DFT results

With DFT (PBEsol), we obtain for Ba2SrLa3Ca6 in I4mm (+3% biaxial strain in the (110) plane) a mean density of states in a window of roughly ±0.4 eV centred on EF of 1.541 states/eV per atom, a strain energy of 5.193 meV/atom and a mean in-plane stress σ∥ (positive = tensile) of 0.666 GPa.
Calculations on α-TiAu with LAK yield a V/N of 17.6 Å^3/atom. In the lab, TiAu (Pm-3m) shows a volume of 17.23 Å³/atom (diffraction).
Calculations on Ag4TiTe4 in I-42m (-1.5% biaxial strain in the (110) plane) with r2SCAN meta-GGA yield a static dielectric constant κ of 10.7.
Calculations on Ga2Al4N5P in P3m1 (+0.75% biaxial strain in the (11-20) plane) with r2SCAN meta-GGA yield a lattice strain perpendicular to the (11-20) planes of -0.460 %.
With rev-vdW-DF2, we obtain for Pb5SnTe6 in C2/m a polycrystalline shear wave velocity of 1.806 km/s and a ΘD (elastic) of 181.5 K.
With r2SCAN meta-GGA, we obtain for YNi2Ga2C in P4/mmm a formation energy of -0.35 eV/atom.
With r2SCAN meta-GGA, we obtain for BeCdO2 in I-42d (at 12 GPa) (remark: without LO-TO splitting) a highest phonon wavenumber at q = 0 (without LO–TO splitting) of 794 cm^-1.
With DFT (PBEsol), we obtain for WPd3 in P6_3/mmc a mean density of states in a window of roughly ±0.2 eV centred on EF of 0.761 states/eV per atom, a G_VRH of 99.52 GPa, a Hill-averaged Young's modulus of 263.8 GPa, a single-crystal elastic constant C11 of 406.0 GPa, a single-crystal elastic constant C12 of 198.7 GPa and a single-crystal elastic constant C13 of 153.3 GPa.